1. Ba2In2Se5 (Pbca), on the r2SCAN+rVV10 structure: LC-ωPBE computed energy gap 6.98 eV
2. Ag$_{2}$Nb(S$_{2}$)(P$_{2}$S$_{6}$) (#62): HSE06 hybrid DFT computed energy gap 2.69 eV
3. tin hypothiodiphosphate (#7): r2SCAN meta-GGA computed energy gap 2.34 eV
4. Sr2(VO)3(SeO3)5 (Pnma): r2SCAN0 computed energy gap 5.33 eV
5. Ba$_{3}$Zr$_{2}$S$_{7}$ (#136): HSE06 hybrid DFT computed energy gap 1.59 eV [lab value: band gap = 1.28 eV (single crystal, 295 K, photoluminescence peak)]
6. Li$_{2}$PbGeS$_{4}$ (#121): r2SCAN0 computed energy gap 3.98 eV [lab value: band gap = 2.41 eV (tetragonal)]
7. Rb$_{2}$CuVS$_{4}$ (#70): revTPSS computed energy gap 1.37 eV
8. ordered In$_{0.5}$Al$_{0.5}$P (#122): r2SCAN0 computed energy gap 3.15 eV [lab value: In0.5Al0.5P (alloy, F-43m): smallest direct gap = 2.61 eV (film, 6e+17 carriers per cm³, p-type cladding layer in laser structure, photoreflectance)]
9. Cu2CoSnS4 (I-42m), on the r2SCAN structure: r2SCAN0 computed energy gap 2.40 eV
10. MgO (Fm-3m): r2SCANh computed energy gap 6.64 eV [lab value: band gap = 7.7 eV (rock salt)]
11. ammonium chloride (#215): B3LYP computed energy gap 6.43 eV
12. delafossite LaCuO$_{2}$: r2SCAN0 computed energy gap 4.71 eV
13. Na2ZnSn2S6 (Fdd2): r2SCANh computed energy gap 2.86 eV [lab value: band gap = 2.71 eV (orthorhombic)]
14. KOs$_{2}$O$_{6}$ (#227): HSEsol computed energy gap 0.00 eV [lab value: band gap = 0 eV (a metal, no gap)]
15. Mn$_{3}$Al$_{2}$Si$_{3}$O$_{12}$ (#230): DFT (PBE) computed energy gap 2.51 eV
16. CASN (#9), r2SCAN-optimized structure: HLE17 computed energy gap 4.01 eV [lab value: CaAlSiN3 (alloy, Cmc21): band gap = 5.0 eV]
17. palmierite-type barium orthovanadate, r2SCAN-optimized structure: mTASK computed energy gap 4.91 eV [lab value: optical gap = 4.0 eV (rhombohedral, fundamental absorption boundary, optical absorption)]
18. aluminum tribromide (#14): revPBE (remark: it relaxed far from the starting structure) computed energy gap 4.50 eV
19. Ba$_{3}$Bi$_{2}$TeO$_{9}$ (#165), r2SCAN-optimized structure: PBE0 computed energy gap 3.79 eV
20. NaSc(SeO3)2 (Pnma): HSE06 hybrid DFT computed energy gap 5.47 eV [lab value: optical gap = 5.5 eV (298 K, UV-vis diffuse reflectance)]
21. K2Zn(CN)4 (Fd-3m): HSE06+D3 computed energy gap 7.83 eV
22. zinc blende aluminum antimonide: RPBE computed energy gap 1.20 eV [lab value: band gap = 1.6 eV (zincblende, 0 K)]
23. PbAlO(BO3) (Pnma): r2SCAN+D4 computed energy gap 3.34 eV
24. Pb$_{7}$O$_{4}$(BO$_{3}$)Br$_{3}$ (#15), r2SCAN-optimized structure: G₀W₀@r2SCAN, plus r2SCAN's shift by spin-orbit coupling computed energy gap 3.16 eV